DFT results

We ran DFT (PBEsol) on the (010) P$_{2}$Te$_{3}$ surface (Pnma) (5.8 Å film) and found that its calculated smallest direct gap is 0.460 eV.
We ran HSE06@PBE on the (11-20) Ga$_{2}$PAs surface (P3m1) (7.8 Å film) and found that its calculated smallest direct gap is 2.446 eV. In experiments on GaP0.5As0.5 (alloy, F-43m), the smallest direct gap is 2.04 eV (polycrystal, 1e+17 carriers per cm³, 300 K, electroreflectance).
When α-quartz silicon(IV) oxide is calculated with DFT (PBE), the calculated smallest direct gap is 6.129 eV. Experimentally, SiO2 (P42/mnm) has an optical gap of 8.75 eV (single crystal, 290 K, optical absorption threshold).
We ran HSE06@PBE on the (11-20) surface of wurtzite MgTe (P63mc) (16.0 Å film) and found that its calculated smallest direct gap is 3.392 eV. Experiment gives bulk MgTe (β, wurtzite, P63mc) a band gap of 3.49 eV (direct).